Simulation summary

Crystal  Symmetry  System  lab value  Theory  Remark  Result
In2GaAlN4  I-4  -  -  PBEsol  -  lattice constant a 4.732 Å; lattice constant c 9.280 Å; density 6.111 g/cm³; mean distance to the nearest neighbour 1.971 Å
ε-Ag3Sn  -  -  a = 4.78, b = 5.968, c = 5.184 Å (diffraction, on the paper's own axes)  r2SCAN  doubtful: the k-mesh, or the interpolation on it, may be too coarse  lattice constant a 4.821 Å; lattice constant b 6.005 Å; lattice constant c 5.203 Å
Ag2ZnSiS4  Pc  -  density = 4.366 g/cm³ (monoclinic, calculated from X-ray cell)  PBEsol  -  lattice constant a 6.369 Å; lattice constant b 6.519 Å; lattice constant c 10.03 Å; density 4.497 g/cm³; mean distance to the nearest neighbour 2.247 Å; β of the conventional cell 129.1 °
MgHfF6  Fm-3m  -  a = 7.916 Å (single crystal, 301 K, single-crystal X-ray diffraction)  HSE06  -  lattice constant a 7.942 Å; density 4.200 g/cm³; mean distance to the nearest neighbour 1.983 Å
BeHg3S2Se2  Fmm2  +1% biaxial strain in the (001) plane  -  HSE06  -  lattice constant a 8.225 Å; lattice constant b 8.320 Å; lattice constant c 11.29 Å; density 7.160 g/cm³; mean distance to the nearest neighbour 2.327 Å; shortest distance from Be to its first shell of neighbours 2.107 Å
Ti2CuAl2  I4mm  -  -  r2SCAN  -  lattice constant a 2.845 Å; lattice constant c 18.50 Å; density 4.732 g/cm³; mean distance to the nearest neighbour 2.673 Å; mean distance from Cu to its 12 nearest neighbours 2.692 Å
GaAl2N3  P-3m1  at 6 GPa  -  r2SCAN  -  lattice constant a 2.878 Å; lattice constant c 7.056 Å; density 5.438 g/cm³; mean distance to the nearest neighbour 2.024 Å; shortest distance from N to its first shell of neighbours 2.012 Å; longest distance from N to its first shell of neighbours 2.073 Å
Sn2Ge3C  Imm2  -  -  PBEsol  -  lattice constant a 3.893 Å; lattice constant b 11.87 Å; lattice constant c 5.684 Å; density 5.910 g/cm³; mean distance to the nearest neighbour 2.228 Å
MgPt2Ga  I4/mmm  -  -  r2SCAN  -  lattice constant a 4.055 Å; lattice constant c 7.264 Å; density 13.46 g/cm³; mean distance to the nearest neighbour 2.722 Å
Ta4AlW5  P4/mmm  +1% biaxial strain in the (001) plane  -  r2SCAN  -  lattice constant a 3.310 Å; lattice constant c 15.26 Å; density 16.59 g/cm³; mean distance to the nearest neighbour 2.780 Å; shortest distance from W to its first shell of neighbours 2.693 Å; longest distance from W to its first shell of neighbours 3.310 Å
ZrAgZnIn  P4mm  -  -  r2SCAN  -  lattice constant a 3.131 Å; lattice constant c 7.669 Å; density 8.375 g/cm³; mean distance to the nearest neighbour 2.826 Å
Ba4ZnCd  Cmmm  -1.5% biaxial strain in the (001) plane  -  r2SCAN  -  lattice constant a 5.885 Å; lattice constant b 15.16 Å; lattice constant c 6.021 Å; density 4.497 g/cm³; mean distance to the nearest neighbour 3.524 Å; shortest distance from Ba to its first shell of neighbours 3.520 Å
SnPbCl4  P-1  -  -  r2SCAN  -  lattice constant a 7.106 Å; lattice constant b 7.136 Å; lattice constant c 7.903 Å; density 4.318 g/cm³; mean distance to the nearest neighbour 2.706 Å; shortest distance from Cl to its first shell of neighbours 2.655 Å
Ga2Se3  I41md  -  -  r2SCAN  -  lattice constant a 7.121 Å; lattice constant c 11.11 Å; density 4.438 g/cm³; mean distance to the nearest neighbour 2.383 Å; mean distance from Ga to its 4 nearest neighbours 2.431 Å
K4SSe  R-3m  -  -  r2SCAN  -  lattice constant a 5.335 Å; lattice constant c 26.13 Å; density 2.068 g/cm³; mean distance to the nearest neighbour 3.231 Å; mean distance from K to its 4 nearest neighbours 3.267 Å
MAX-phase Zr2InN  -  -  a = 3.27, c = 14.83 Å (MAX phase), density = 7.53 g/cm³ (hexagonal, X-ray density)  r2SCAN  -  lattice constant a 3.292 Å; lattice constant c 14.90 Å; density 7.395 g/cm³; mean distance to the nearest neighbour 2.486 Å; shortest distance from Zr to its first shell of neighbours 2.275 Å; longest distance from Zr to its first shell of neighbours 2.275 Å
Fr2Cu2TiTe4  C222  -  -  r2SCAN  -  lattice constant a 6.229 Å; lattice constant b 15.72 Å; lattice constant c 6.229 Å; density 6.161 g/cm³; mean distance to the nearest neighbour 2.923 Å; mean distance from Cu to its 4 nearest neighbours 2.636 Å
Cd3Hg2Se2Te3  R3m  -  -  r2SCAN  -  lattice constant a 4.532 Å; lattice constant c 55.28 Å; density 6.479 g/cm³; mean distance to the nearest neighbour 2.741 Å
Hg3STe2  C2  -  -  r2SCAN  -  lattice constant a 7.854 Å; lattice constant b 4.673 Å; lattice constant c 10.09 Å; density 7.976 g/cm³; mean distance to the nearest neighbour 2.538 Å; β of the conventional cell 92.18 °
Au3Zn2Al  Cmmm  at 5 GPa  -  r2SCAN  -  lattice constant a 4.441 Å; lattice constant b 13.33 Å; lattice constant c 3.086 Å; density 13.62 g/cm³; mean distance to the nearest neighbour 2.684 Å; shortest distance from Au to its first shell of neighbours 2.664 Å
Ga3AlN3As  P3m1  -  -  r2SCAN  -  lattice constant a 3.339 Å; lattice constant c 11.22 Å; density 5.412 g/cm³; mean distance to the nearest neighbour 2.011 Å; shortest distance from N to its first shell of neighbours 1.948 Å; longest distance from N to its first shell of neighbours 2.010 Å
V3PdCu  I4mm  -  -  r2SCAN  -  lattice constant a 3.017 Å; lattice constant c 14.48 Å; density 8.133 g/cm³; mean distance to the nearest neighbour 2.563 Å
Hf6N2O  P-31m  -  -  r2SCAN  -  lattice constant a 5.575 Å; lattice constant c 5.110 Å; density 13.46 g/cm³; mean distance to the nearest neighbour 2.243 Å; mean distance from N to its 6 nearest neighbours 2.238 Å
beta-cristobalite-type GeO2  I-42d  +2.4% uniaxial strain along [001]  unstrained GeO2 (phase not stated): density = 4.228 g/cm³ (298 K)  HSE06  -  lattice constant a 5.066 Å; lattice constant c 7.769 Å; density 3.485 g/cm³; mean distance to the nearest neighbour 1.738 Å; shortest distance from O to its first shell of neighbours 1.738 Å; longest distance from O to its first shell of neighbours 1.738 Å